Computed values

vacancy-ordered double perovskite Cs<sub>2</sub>TeI<sub>6</sub> (at 1 GPa) was studied in LDA (remark: without LO-TO splitting), where its highest zone-center phonon equals 176 cm⁻¹.
Within r²SCAN, Mo<sub>2</sub>CSi (space group P-6m2, No. 187) (remark: without LO-TO splitting) is found to have a highest zone-center phonon of 595 cm⁻¹.
Within PET-OMAD-S (machine-learned potential), K<sub>2</sub>S (space group Fm-3m, No. 225) (remark: without LO-TO splitting) is found to have a highest zone-center phonon of 163 cm⁻¹.
chalcopyrite LiInTe<sub>2</sub> was studied in GGA-PBEsol (remark: without LO-TO splitting), where its highest zone-center phonon equals 328 cm⁻¹.
CaZn<sub>2</sub>P<sub>2</sub> (space group P-3m1, No. 164) was studied in PET-OMAD-S (machine-learned potential) (remark: without LO-TO splitting), where its highest zone-center phonon equals 291 cm⁻¹.
AlBP<sub>2</sub> (space group P-4m2, No. 115) was studied in GGA-PBEsol (remark: without LO-TO splitting), where its highest zone-center phonon equals 667 cm⁻¹.
W<sub>5</sub>Nb<sub>3</sub> (space group R32, No. 155) was studied in GGA-PBEsol (remark: without LO-TO splitting), where its highest zone-center phonon equals 275 cm⁻¹.
Within PET-OMat-S (machine-learned potential), MoGeSi (space group Fdd2, No. 43) (remark: without LO-TO splitting) is found to have a highest zone-center phonon of 364 cm⁻¹.
Within EAM (force field), WTaCuAl<sub>5</sub> (space group P4/mmm, No. 123) (remark: without LO-TO splitting) is found to have a highest zone-center phonon of 302 cm⁻¹.
Within GGA-PBEsol, B<sub>3</sub>NP<sub>2</sub> (space group Imm2, No. 44) (remark: without LO-TO splitting) is found to have a highest zone-center phonon of 973 cm⁻¹.
hcp Mg (space group P6<sub>3</sub>/mmc, No. 194) was studied in GGA-PBE (remark: without LO-TO splitting), where its highest zone-center phonon equals 263 cm⁻¹. When Mg (P63/mmc) is measured, the highest zone-centre phonon is 7.23 THz (hcp, 290 K, Γ3+ mode, from force-constant fit to measured phonon data).
wurtzite BP (space group P6<sub>3</sub>mc, No. 186) (at 6 GPa) was studied in GGA-PBEsol (remark: without LO-TO splitting), where its highest zone-center phonon equals 834 cm⁻¹. When BP (zinc blende, F-43m) at ambient pressure is measured, the highest zone-centre phonon is 794 cm⁻¹ (300 K, Raman scattering).
Within GGA-PBEsol, hexagonal close-packed Y (remark: without LO-TO splitting) is found to have a highest zone-center phonon of 154 cm⁻¹.
Within GGA-PBEsol, zircon-type YAsO<sub>4</sub> (remark: without LO-TO splitting) is found to have a highest zone-center phonon of 863 cm⁻¹. Measurements on it find a highest zone-centre phonon of 896 cm⁻¹ (Raman).
Within PET-MAD-S 1.6 (machine-learned potential), Ni3Si (space group Pm-3m) (remark: without LO-TO splitting) is found to have a highest zone-center phonon of 327 cm⁻¹.
Within GGA-PBEsol, AgAuSn (space group R3m, No. 160) (remark: without LO-TO splitting) is found to have a highest zone-center phonon of 148 cm⁻¹.
Within GGA-PBE, zinc-blende ZnSe (space group F-43m) (remark: without LO-TO splitting) is found to have a highest zone-center phonon of 195 cm⁻¹. In experiments on ZnSe (F-43m), the highest zone-centre phonon is 205 cm⁻¹ (zinc blende, powder, 300 K, Raman scattering).
Within PET-OMAD-S (machine-learned potential), diamond-cubic Ge (space group Fd-3m, No. 227) (at 6 GPa) (remark: without LO-TO splitting) is found to have a highest zone-center phonon of 311 cm⁻¹. In experiments on Ge (Fd-3m), the highest zone-centre phonon is 300 cm⁻¹ (at room temperature, by Raman spectroscopy, on intrinsic Ge).
TiTaMo<sub>2</sub> (space group Fm-3m, No. 225) was studied in PET-MAD-S 1.6 (machine-learned potential) (remark: without LO-TO splitting), where its highest zone-center phonon equals 257 cm⁻¹.
Within r²SCAN, Nb<sub>2</sub>Mo<sub>3</sub> (space group R-3m, No. 166) (remark: without LO-TO splitting) is found to have a highest zone-center phonon of 245 cm⁻¹.
Within PET-OMat-S (machine-learned potential), NiAgCu<sub>2</sub> (space group I4/mmm, No. 139) (remark: without LO-TO splitting) is found to have a highest zone-center phonon of 234 cm⁻¹.
Li<sub>2</sub>CP<sub>2</sub> (space group I4/mmm, No. 139) was studied in GGA-PBEsol (remark: without LO-TO splitting), where its highest zone-center phonon equals 1234 cm⁻¹.
B1 HfC was studied in PET-OMAD-S (machine-learned potential) (remark: without LO-TO splitting), where its highest zone-center phonon equals 400 cm⁻¹.
Within GGA-PBEsol, rock salt SnAs (space group Fm-3m, No. 225) (remark: without LO-TO splitting) is found to have a highest zone-center phonon of 97 cm⁻¹.